DFT results

AlN (F-43m), +1.5% uniaxial strain along [111]
functional: DFT-PBE
static dielectric constant: 8.6
experiment: AlN (F-43m): static permittivity 8.07 (film, from the ellipsometric dielectric function)

HfNiSi2 (Pmn21), +0.5% (001) biaxial strain
functional: DFT-PBE
calculated band gap: 0.00 eV

Cs2WI6 (Fm-3m)
functional: DFT-PBE
density of states within about 0.2 eV of the Fermi level: 1.288 states/eV per atom
shear modulus (Hill average): 4.16 GPa
Young's modulus (Hill average): 10.67 GPa
elastic constant C11: 11.94 GPa
elastic constant C12: 6.39 GPa
elastic constant C44: 5.45 GPa

Ta2PtCu (P4/mmm)
functional: DFT-PBE
volume: 16.2 Å³ per atom

HfPtSe4, two-dimensional structure
functional: PBE0@PBE
calculated smallest direct gap: 1.966 eV

WSSe (P-3m1), +1.5% uniaxial strain along [11-20]
functional: PBE+D3(BJ)
static dielectric constant: 12.6

rock-salt InP (Fm-3m)
functional: PET-MAD-S 1.6 (machine-learned potential)
volume: 20.7 Å³ per atom
experiment: InP (F-43m): volume 25.41 Å³/atom (diffraction)

Co2AgAl (Fm-3m)
functional: DFT-PBEsol
formation energy: 0.07 eV per atom

CuSnO3 (Pca21)
functional: DFT-PBEsol
volume: 10.8 Å³ per atom

TaNbS8 (P422)
functional: DFT-PBE
density of states within about 0.2 eV of the Fermi level: 0.230 states/eV per atom

YInN2 (R-3m)
functional: LAK
hole mass (harmonic mean over directions): 0.474 m_e

ZrMoS4 (P2/m)
functional: rVV10
calculated band gap: 0.00 eV